Simulation summary

Crystal; Space group; System; Method; Remark; Conduction band minimum below the vacuum level [eV]; measured
ZrPI; -; sheet; PBEsol; doubtful; 4.8; -
SnGeSb4Te8; C2/m; sheet, 2 layers; PBE; -; 4.0; -
PbCl2 (lead dichloride); Fm-3m, cubic; (110) face, t_film = 12.2 Å; PBEsol; -; 3.4; -
α-molybdenum trichloride; C2/m, monoclinic; sheet, thickness of 2 layers; rev-vdW-DF2; -; 5.1; -
PbCdSSe; R3m; (11-20) surface, 10.6 Å film; r2SCAN; -; 3.5; -
AlAs (aluminum arsenide); -; (110) film, film thickness ~14 Å; PBE0@PBE; -; 4.0; -
alpha-germanium monosulfide; -; sheet, thickness of 2 layers; r2SCAN; -; 3.4; GeS (Pnma): electron affinity 4.11 eV (photoemission ionisation energy minus band gap)
InGa2As3; Cmc2_1, orthorhombic; (110) face, t_film = 4.0 Å; PBE+D3(BJ); -; 3.5; -
AgBi2S3Br; P2_1/m, monoclinic; (010) face, t_film = 4.0 Å; PBEsol; -; 4.0; -
SnS2 (tin(IV) sulfide); I-42d, tetragonal; (110) face, t_film = 6.5 Å; PBE0@PBE; -; 4.3; SnS2 (P-3m1): electron affinity 4.16 eV (single crystal, 300 K, slight surface contamination, possible band bending, XPS and IPES)
ordered Cd0.25Zn0.75O; P3m1, trigonal; (11-20) face, t_film = 8.2 Å; PBEsol; -; 4.9; -
ordered Hf0.5Zr0.5O2; I-4m2, tetragonal; (100) face, t_film = 6.0 Å; PBEsol; -; 2.9; -
rhombohedral cadmium metastannate; -; (11-20) face, t_film = 8.2 Å; r2SCAN; -; 5.4; -
wurtzite zinc(II) oxide; -; (10-10) face, t_film = 11.2 Å; PBE; -; 4.9; electron affinity 4.6 eV (single crystal, (10-10) face, sputtered and annealed, extrapolated to time zero after annealing, ARUPS)
ScAlN2; Pna21; (010) surface, 13.7 Å film; LDA; -; 2.0; -
Ga2AlSbAs2; P3m1, trigonal; (11-20) face, t_film = 8.3 Å; LDA; -; 4.2; -
wurtzite zinc(II) selenide; P6_3mc, hexagonal; (10-10) face, t_film = 14.0 Å; HSE06@PBE; -; 3.7; ZnSe (F-43m): electron affinity 4.09 eV (300 K)
Cu2S; -; (001) film, about 8 Å thick, with Li for the outermost Cu; PBEsol; -; 2.6; -
PtS2 (platinum(IV) sulfide); P-3m1, trigonal; sheet, layer count 1; MS2; -; 4.5; -
PtSiSe2TeS; Cm; sheet, 2 layers; PBE; doubtful; 5.3; -
Si2CGe; Pmn2_1, orthorhombic; (100) face, t_film = 6.8 Å; PBEsol; -; 4.6; -
vacancy-ordered double perovskite cesium hexachlorotellurate; Fm-3m, cubic; (111) face, t_film = 12.1 Å; PBEsol+D3; -; 3.5; -
In3GaN3As; P3m1; (11-20) surface, 3.6 Å film; HSE06; -; 3.6; -
CaMg2Bi2; P-3m1, trigonal; (0001) face, t_film = 15.2 Å; PBE; -; 3.3; -